At the HSE level, NbW2AlN4 (No. 156) shows a density of states within about 0.2 eV of the Fermi level of 0.213 states/eV per atom.
According to HSE, ScNbS4 (No. 12) has a calculated smallest direct gap of 1.744 eV.
At the HSE level, anti-K2NiF4-type Sr4Sb2O shows a formation energy of -1.7 eV/atom.
At the MACE-MPA-0 (machine-learned potential) level, TiTa5 (C2/m) shows a lowest optical phonon at the zone centre (negative if imaginary) of 65.02 cm⁻¹.
According to AM05, Zr2TiCu (P4/mmm) has a volume of 18 Å³/atom.
According to r²SCAN, ordered CdS0.25Se0.75 (No. 121) (remark: doubtful) has a mean electronic relative permittivity of 6.286 and a long-wavelength refractive index (mean over directions) of 2.507. Experiment gives CdS0.25Se0.75 (alloy, P63mc) a refractive index of 2.38 (film, transmission).
At the WC level, CaSnO2S (No. 99) shows a mean electron effective mass of 0.15 m_e.
According to r²SCAN, KRbMgZn2Se4 (No. 8) has a lowest optical phonon at the zone centre (negative if imaginary) of 51.82 cm⁻¹, a mean electronic relative permittivity of 4.717 and a long-wavelength refractive index (mean over directions) of 2.172.
According to LDA, Sc2In2S (No. 166) has a density of states within about 0.2 eV of the Fermi level of 0.632 states/eV per atom.
According to HSE, MgCl2 (No. 136) has a calculated smallest direct gap of 6.084 eV. In experiments on MgCl2 (R-3m), the band gap is 9.2 eV.
At the GGA-PBEsol level, RuPtGa2 (P4/mmm) shows a lowest optical phonon at the zone centre (negative if imaginary) of 102.2 cm⁻¹, a resistivity from phonons at 300 K (in the basal plane) of 14.03 μΩ cm, a resistivity from phonons at 300 K (along c) of 13.74 μΩ cm, an electron-phonon coupling constant λ of 0.363 and an electrons' mean free path at 300 K of 13.48 nm.
According to PET-OMat-S (machine-learned potential), Li2CdSiSe4 (No. 82) (uniaxial [100] strain of -2.4%, laterally clamped) has a lowest optical phonon at the zone centre (negative if imaginary) of 56.51 cm⁻¹.
According to HSE, Zn4AlGa3O10 (No. 42) has a calculated band gap of 2.4 eV.
According to GGA-PBEsol, Ag2Sc2S3Se (No. 5) has a calculated band gap of 1.6 eV.
At the PET-MAD-S 1.6 (machine-learned potential) level, Ba2SeTe (P4/mmm) shows a volume of 40 Å³/atom.
According to LDA, ordered GaP0.8Sb0.2 (No. 8) has a calculated smallest direct gap of 0.707 eV.
According to HSE, CaAlNi4 (No. 216) (fixed CaMgNi4 cell) has a calculated band gap of 0.0 eV.
At the HSE level, MgSiPBi (No. 24) shows a density of 4.683 g/cm³, a mean distance to the nearest neighbour of 2.457 Å, a lattice constant a of 5.913 Å, a lattice constant b of 6.244 Å, a lattice constant c of 11.23 Å and a mean distance from the Bi site to its 4 nearest neighbours of 2.730 Å.
According to DD-PBE0, ordered Mg0.8Zn0.2O (No. 87) ((100) biaxial strain, ε = +0.5%) has a calculated band gap of 6.2 eV.
At the HSEsol level, CaRu2GeAs (No. 107) shows a calculated band gap of 0.0 eV.
According to MS-PBEl, ScKS2 (No. 166) has a formation energy of -1.8 eV/atom.
At the r²SCAN level, rock-salt SnSe (uniaxial [111] strain of -4.5%, laterally clamped) shows a lowest optical phonon at the zone centre (negative if imaginary) of -28.36 cm⁻¹.
At the HSE level, Rb2CaBr2I2 (No. 139) shows a calculated band gap of 4.9 eV.
According to TPSS, BaSrCa2Si2 (Pmn21) has a hole mass (harmonic mean over directions) of 0.409 m_e.
According to r²SCAN+D3(BJ), BiGaSO6 (P312) has a calculated smallest direct gap of 2.913 eV.
According to r²SCAN, KSeO2H (No. 11) has a bulk modulus of 19 GPa.
At the WC level, In2SnSe5 (No. 1) shows a calculated band gap of 0.9 eV.
At the PET-OMAD-S (machine-learned potential) level, Cs2KAlCl6 (No. 225) shows a shear modulus (Hill average) of 9.53 GPa, a Young's modulus (Hill average) of 24.64 GPa, an elastic constant C11 of 42.87 GPa, an elastic constant C12 of 8.20 GPa, an elastic constant C44 of 6.24 GPa and a Poisson's ratio (Hill average) of 0.292.
According to HSE, ordered Ba0.25Sr0.75O (No. 221) ((001) biaxial strain, ε = +1%) has a volume of 18 Å³/atom.
At the PET-OMAD-S (machine-learned potential) level, PtAg3 (No. 221) (+3% uniaxial strain parallel to [111]) (remark: without LO-TO splitting) shows a highest zone-center phonon frequency of 186 cm-1.
According to r²SCAN, BaMgAl3 (No. 119) (uniaxial [100] strain of +2%, laterally clamped) has a lowest optical phonon at the zone centre (negative if imaginary) of 106.9 cm⁻¹.
According to r²SCAN, La2Pt4ZnAg3 (No. 21) ((100) biaxial strain, ε = +2%) has a longest distance from Zn to its first shell of neighbours of 2.876 Å and a strain normal to the (100) plane of -1.976 %.